First-principles data

Ca2Sn2AsP in P4mm by HSE06 => volume 26.5 Å³/atom
SrAgBiS₃ in P2₁/m by r²SCAN => volume 24.8 Å³/atom
TiIr₅ in Cmmm by PBEsol => volume 14.1 Å³/atom
Ba₂ZrTiO₆ in P4mm, superlattice, 2/2 stacking by r²SCAN => volume 13.9 Å³/atom
AgHgAlGaO4 in P-6m2, 2 + 2 superlattice by PBEsol => volume 12.0 Å³/atom
lead(IV) sulfide in Pnnm by r²SCAN => volume 28.1 Å³/atom
YLu in P6̄m2, superlattice, 1/1 stacking by r²SCAN => volume 31.3 Å³/atom
ReGaSi in P4/nmm by r²SCAN-L => volume 13.7 Å³/atom
rock-salt lead selenide in Fm3̄m by PBEsol => volume 28.3 Å³/atom; vs measured: volume 28.45 Å³/atom (120 K, diffraction)
Sr₆Sn₂O in P3̄m1 by MACE-MPA-0 (machine-learned potential) => volume 31.7 Å³/atom
TaTiIr10 in Pmmm, 1 + 1 superlattice by SevenNet-0 (machine-learned potential) => volume 14.8 Å³/atom
Ti2AgAu in Pmm2, 3 + 3 superlattice by EAM (force field) => volume 17.8 Å³/atom
Cu₂SiGeAs₂S₂ in R3m, superlattice, 2/2 stacking by r²SCAN => volume 19.5 Å³/atom
GePoS in P2₁/m by rev-vdW-DF2 => volume 25.3 Å³/atom
MoPt₂ in Immm by PBEsol => volume 14.9 Å³/atom; vs measured: volume 15.06 Å³/atom (diffraction)
TlAgS in P4/nmm by PBEsol => volume 22.5 Å³/atom
AgLaPdPtAl₂ in P2/m, superlattice, 1/1 stacking by HSE06 => volume 19.4 Å³/atom
RuSi2 in P4/mmm by rMS-RPBEl => volume 14.3 Å³/atom
BeHgSiGeAs₄ in I4̄, superlattice, 1/1 stacking by HSE06 => volume 21.8 Å³/atom
Cu₂GeSTe₂ in Imm2 by r²SCAN => volume 23.8 Å³/atom
ZnHg₂TeSe₂ in Cmc2₁ by PBEsol => volume 28.4 Å³/atom
LuScNi₂Al₄ in Amm2, superlattice, 1/1 stacking by SevenNet-l3i5 (machine-learned potential) => volume 16.5 Å³/atom
Al₃Ga₃N₃P₂As in P1, superlattice, 2/2 stacking by PBEsol => volume 15.3 Å³/atom
ZrSnO₄ in Cmmm, superlattice, 1/1 stacking by PBEsol => volume 12.5 Å³/atom